Computed values

crystal; symmetry; system; theory; result; experiment
rhombohedral Bi2NiFeO6; No. 146; -; r2SCAN+U; magnetic moment 0.00 Bohr magnetons per atom; -
LiBiS2; I41/amd; -; r2SCAN+rVV10; volume per atom 21.3 A^3/atom; -
rutile tin dioxide; -; -; r2SCAN+rVV10; "VB1–VB2 splitting at the VBM 0.77 eV; minimum energy separation to the next conduction band for states near the CBM 4.88 eV; minimum VB1–VB2 splitting over states near the VBM 0.64 eV; splitting between the spin-up and spin-down conduction band minima 0.00 eV; abs(E_v↑ − E_v↓) 0.00 eV"; -
K2CuSbCl6; Fm-3m; -; r2SCAN+rVV10; volume per atom 26.3 A^3/atom; -
tetragonal SrPd2Al2; No. 139; -; DFT (r2SCAN); "density 5.84 g/cm^3; signed distance to the hull of all other phases (positive above) 32 meV per atom; cohesion energy 4.19 eV/atom; N(E_F) 0.44 per eV per atom"; -
hexagonal MoCrC2; No. 187; -; DFT (r2SCAN); volume per atom 9.3 A^3/atom; -
Zn3SiO5; C2; -; DFT (r2SCAN); volume per atom 13.2 A^3/atom; -
monoclinic Na7Lu3Ti2O12; No. 3; -; hybrid DFT (HSE06); E_f -2.68 eV/atom; -
MoFeGe; F-43m; temperature: 300; Boltzmann equation in PET-OMat, on a structure that the potential relaxed and DFT didn't; "MLIP-BTE fraction of phonon thermal conductivity arising from intermode tunneling at 300 K 0.0 %; four-phonon scattering fraction for heat-carrying phonons at 300 K (BTE, MLIP) 3 %; Λ_50 at 300 K (phonon BTE, MLIP) 50.2 nm"; -
monoclinic Hf7O10F8; No. 10; -; hybrid DFT (HSE06); "calculated smallest direct band-gap energy E_g,dir 5.73 eV; calculated band gap including spin-orbit coupling 5.64 eV; density 7.56 g/cm^3; signed distance to the hull of all other phases (positive above) 38 meV per atom"; -
BaAuH; Cmcm; -; DFT (r2SCAN); magnetic moment 0.00 Bohr magnetons per atom; -
monoclinic SiHCl; No. 11; -; hybrid DFT (HSE06); calculated smallest direct band-gap energy E_g,dir 3.38 eV; -
Dy2NiAs2; R-3m; -; PBEsol, at 300 K with vibrations; atomic volume at 300 K with phonon contributions (PBEsol) 20.02 A^3/atom; -
Sn2SI2; R-3m; -; rev-vdW-DF2; volume per atom 33.5 A^3/atom; Sn2SI2 (Pnma): volume = 32.63 Å³/atom (diffraction)
orthorhombic HgTeO3 (mercury(II) tellurite); No. 62; -; DFT (r2SCAN); calculated smallest direct band-gap energy E_g,dir 2.99 eV; -
tetragonal Cs2UO4 (cesium uranate); No. 139; -; DFT (r2SCAN); E_f -2.84 eV/atom; formation enthalpy = -1928 kJ/mol (298.15 K)
orthorhombic HfCuSi; No. 62; -; DFT (r2SCAN); E_f -0.64 eV/atom; -
orthorhombic In2(NO2)Cl5; No. 38; -; hybrid DFT (HSE06); calculated smallest direct band-gap energy E_g,dir 4.00 eV; -
hexagonal sodium phosphide; -; -; DFT (r2SCAN); E_f -0.47 eV/atom; formation enthalpy = -32 kcal/mol (Na3As type)
Ti2TaGe2; P4/mbm; -; DFT (r2SCAN); E_f -0.65 eV/atom; -
OsTeS; P213; -; DFT (r2SCAN); "electronic part of the relative permittivity (ε_el) 15.31; minimum optical phonon frequency at q = 0 112 1/cm; ω_max(Γ) with LO–TO splitting 355 1/cm"; -
orthorhombic InAlSe3; No. 36; -; r2SCAN+rVV10; magnetic moment 0.00 Bohr magnetons per atom; -
cubic Rb2AgCeCl6; No. 225; -; DFT (LDA); "attenuation length at a wavelength of 30.4 nm from time-dependent DFT 56.6 nm; attenuation length at a wavelength of 58.4 nm from time-dependent DFT 10.2 nm; TDDFT reflectance at 30.4 nm 0.49 %; TDDFT reflectance at 58.4 nm 6.2 %; attenuation length at λ = 30.4 nm normalized to its value at λ = 58.4 nm 5.6"; -
orthorhombic Ga(NH2)F2; No. 38; -; HSE06+D3; E_f -1.54 eV/atom; -